Formula & Space group & System & measured & Functional & Remark & Result \\
\hline
MgFeGaO4 & Imma & - & - & r2SCAN+U & - & bulk modulus 179 GPa \\
CdBeSe₂ (cadmium beryllium selenide) & I4̄2d & temperature: 300, mass of: Cd, mass: 200.6 & - & Boltzmann equation in r2SCAN, with Cd's mass set to 200.6 & - & mean lattice thermal conductivity at 300 K by the Boltzmann equation in r2SCAN, with one element's mass changed 5.48 W/(m K); lattice thermal conductivity in its best direction at 300 K by the Boltzmann equation in r2SCAN, with one element's mass changed 5.82 W/(m K); lattice thermal conductivity in its worst direction at 300 K by the Boltzmann equation in r2SCAN, with one element's mass changed 4.81 W/(m K); ratio of the best direction's lattice thermal conductivity to the worst's at 300 K by the Boltzmann equation in r2SCAN, with one element's mass changed 1.21; mean lattice thermal conductivity with one isotope of each element at 300 K by the Boltzmann equation in r2SCAN, with one element's mass changed 5.63 W/(m K); mean width of the phonons, as a share of their frequency, at 300 K by the Boltzmann equation in r2SCAN, with one element's mass changed 1.17 % \\
HfZr₂N₄ (hafnium zirconium nitride) & Cmcm & - & - & r2SCAN with independent particles and HSE06's gap, at long wavelengths & - & long-wave birefringence by independent particles 0.393; long-wave refractive index by independent particles 3.15 \\
NiAs-type MoN & P63/mmc & - & MoN (P63mc): volume 10.01 Å³/atom (diffraction) & r²SCAN & - & volume 10.0 Å³/atom \\
Nb-Al-Sn compound Nb₆AlSn & Pm3̄ & - & - & r²SCAN & - & density 8.09 g/cm³; energy above competing phases 23 meV/atom; cohesive energy 5.90 eV/atom; states at Fermi level 1.29 per eV per atom \\
MgZn₂O₃ (magnesium zinc oxide) & Cmc2₁ & - & - & strained cells' stresses (r2SCAN) & - & longitudinal modulus, as AMSET was given it 202 GPa \\
Hg-In compound Hg₈In & C2/m & (130) surface plane & - & r2SCAN+rVV10 & - & work function 4.31 eV \\
Ca₅Si₂N₆ & C2/c & - & - & r²SCAN & - & lattice thermal conductivity in r2SCAN at 300 K in the best direction 2.87 W/(m K) \\
Ni₂Mo₃O₈ (nickel molybdenum oxide) & P6₃mc & - & - & r2SCAN+U, for one domain at 0 K & - & size of the longitudinal piezoelectric coefficient d along c 0.5 pC/N \\
ZrFe6Ga6 & Immm & - & - & phonons alone in PBEsol, with the spins held in order, at 300 K & - & phonon-limited mean free path of electrons at 300 K 4.6 nm; phonon-limited resistivity at 300 K 41.17 μΩ cm \\
K₂Zn₆O₇ (potassium zinc oxide) & P4₂/mnm & - & - & HSE06 & - & least vertical distance from the electrons' band to the next, near its edge, in HSE06, up to 5 eV 1.55 eV \\
Sr₂BiVO₆ (strontium bismuth vanadium oxide) & Cmc2₁ & - & - & r2SCAN+U & - & density 5.33 g/cm³; energy above competing phases -2 meV/atom \\
Zr2GeTe & R3m & - & - & r²SCAN & - & net magnetic moment 0.00 μB/atom \\
Ca4Bi6O13 & Amm2 & - & band gap 2.82 eV (powder, diffuse reflectance) & HSE06 & - & theoretical band gap 2.90 eV \\
TaB & Cmcm & - & resistivity 100 μΩ cm (rhombic) & the Boltzmann equation for a metal (on r2SCAN's electron-phonon coupling, with PBEsol's spin-orbit correction) & - & mean free path of electrons at 300 K in r2SCAN, with any correction for spin-orbit coupling 16.5 nm; phonon-limited resistivity at 300 K 11.14 μΩ cm; resistivity at 300 K of a square wire 8 nm wide in r2SCAN, with any correction for spin-orbit coupling 26.0 μΩ cm; Drude lifetime of the electrons at 300 K in r2SCAN, with any correction for spin-orbit coupling 21.0 fs; ratio of the highest to the lowest resistivity by direction in r2SCAN, with any correction for spin-orbit coupling 1.48; phonon-limited resistivity at 300 K along the best direction in r2SCAN, with any correction for spin-orbit coupling 9.93 μΩ cm \\
spinel zinc indate & - & - & - & r2SCAN with independent particles and HSE06's gap & - & Abbe number 22.0; spread of the onset of absorption between polarisations 0.00 eV; electronic permittivity by independent particles 3.84; limiting solar efficiency of a film 500 nm thick 1.8 %; absorption coefficient at 589 nm 0.00 per μm \\
VBO₄ & I4̄ & - & - & TASK & - & theoretical excess of the least direct gap over the band gap in TASK 0.00 eV \\
scheelite-type scandium vanadate & - & - & ScVO4 (I41/amd): volume 11.72 Å³/atom (diffraction) & r²SCAN & - & volume 10.4 Å³/atom \\
β-cadmium diphosphide & P4₃2₁2 & - & band gap 2.06 eV (single crystal, 300 K) & HSE06 & - & theoretical band gap 2.13 eV \\
CuFe₂V₃O₁₂ (copper iron vanadium oxide) & P1̄ & - & - & r2SCAN+U & - & volume 12.8 Å³/atom \\
ThScSn & I4/mmm & - & - & GGA-PBEsol & - & formation energy -0.53 eV/atom \\
Sc₂Ru₁₂P₇ (scandium ruthenium phosphide) & P6̄ & - & - & r²SCAN & - & net magnetic moment 0.00 μB/atom \\
MoSi2-type Ti₂Zn & I4/mmm & - & - & r2SCAN, harmonic & - & lowest optical phonon at Γ (negative if imaginary) by r2SCAN 195 cm⁻¹; highest phonon at Γ without the LO shift by r2SCAN 288 cm⁻¹; lowest phonon among the waves that double the cell (negative if imaginary) by r2SCAN 40 cm⁻¹; most imaginary phonon (negative, or 0 if there is none) by r2SCAN 0 cm⁻¹; top of the phonon spectrum by r2SCAN 292 cm⁻¹; mean phonon frequency by r2SCAN 187 cm⁻¹ \\
Pr2Ni3Rh & R-3m & - & - & r²SCAN & - & bulk modulus 124 GPa \\
Sm-Mg-Cu compound Sm₂MgCu₂ & P4/mbm & - & - & r²SCAN & - & formation energy -0.22 eV/atom \\
Ti-Ta-W compound TiTa₆W₅ & Amm2 & (120) surface plane & - & r²SCAN & - & work function 4.82 eV \\
Sr4Hf3TiO12 & P-1 & - & - & PBE0 & - & theoretical band gap 5.12 eV \\
Sr₂Ga₂O₅ (strontium gallium oxide) & Pbca & (100) surface plane & - & r²SCAN & perhaps lowered by a distortion & surface energy 1.09 J/m2 \\
CaGe(PO4)2 & C2/c & - & - & r²SCAN & - & theoretical band gap 5.17 eV \\
Li2ZnSnS4 & Pmn21 & - & - & r²SCAN & - & volume 21.3 Å³/atom \\
AgCuHgGeS4 & I-4 & - & - & r2SCAN+rVV10 & - & shear modulus 20 GPa; Young's modulus 56 GPa \\
CsCuSe₂ (cesium copper selenide) & P2₁/c & - & - & r²SCAN & - & density 4.35 g/cm³; energy above competing phases 70 meV/atom; cohesive energy 3.07 eV/atom \\